DFT results

| Compound | Space group | Case | Theory | Volume [Å³/atom] | lab value |
|---|---|---|---|---|---|
| BaSr2NiO4 | C2/c | - | MACE-MPA-0+D3(BJ) (machine-learned potential) | 17 | - |
| CdMgTe<sub>2</sub> | Pm | - | TM | 34 | - |
| Ti<sub>2</sub>HfC<sub>3</sub> | P-3m1 | under 5 GPa pressure | r2SCAN | 13 | - |
| HAlO<sub>2</sub> | R3m | - | HSE06 | 8 | HAlO2 (Pnma): volume = 7.38 Å³/atom (diffraction) |
| Ga<sub>2</sub>AsSb | Cm | uniaxially strained by +3% along [100] | LDA | 25 | - |
| ZnTaMg | P4/nmm | - | r2SCAN | 17 | - |
| NbPdSi | I4mm | - | r2SCAN | 15 | - |
| ZnCuTiMg | F-43m | under 10 GPa pressure | PET-OMat-S (machine-learned potential) | 14 | - |